{"compound": "ZnCdO2", "space_group": "P4/mmm", "system": "+1.2% uniaxial strain along [001]", "method": "MACE-MPA-0 (machine-learned potential)", "V/N [Å^3/atom]": 12}
{"compound": "Hf2IrAg", "space_group": "P4/mmm", "method": "r2SCAN meta-GGA", "remark": "doubtful", "V/N [Å^3/atom]": 18}
{"compound": "Al₂PAs", "space_group": "P3m1", "system": "+1.2% equibiaxial strain in (0001)", "method": "GFN1-xTB (tight binding)", "V/N [Å^3/atom]": 22}
{"compound": "Fe₃Ge", "space_group": "Pm3̄n", "method": "r2SCAN meta-GGA", "V/N [Å^3/atom]": 12, "expt.": "Fe3Ge (P63/mmc): volume 12.21 Å³/atom (diffraction)"}
{"compound": "FrAu₃S₂", "space_group": "C2/m", "method": "PET-MAD-S 1.6 (machine-learned potential)", "remark": "doubtful: it relaxed to a cell whose proportions differ from the given one's by over 8%", "V/N [Å^3/atom]": 31}
{"compound": "Mg₂Ga₃", "space_group": "R3̄m", "method": "HSE06 hybrid DFT", "V/N [Å^3/atom]": 19}
{"compound": "Mg2Ni3Si", "space_group": "R-3m", "method": "SG4", "V/N [Å^3/atom]": 13}
{"compound": "Y₃Ir₂Cu", "space_group": "P4/mmm", "method": "BLYP", "V/N [Å^3/atom]": 21}
{"compound": "Ca₃MgAs₂N₆", "space_group": "P1", "method": "DFT (PBEsol)", "V/N [Å^3/atom]": 14}
{"compound": "CaMg₃C₈", "space_group": "Immm", "method": "r2SCAN meta-GGA", "V/N [Å^3/atom]": 14}
{"compound": "CaNb₂Ru₃", "space_group": "P4/mmm", "method": "OFR2", "V/N [Å^3/atom]": 17}
{"compound": "RbCdInBr₆", "space_group": "P312", "method": "DFT (PBEsol)", "V/N [Å^3/atom]": 36}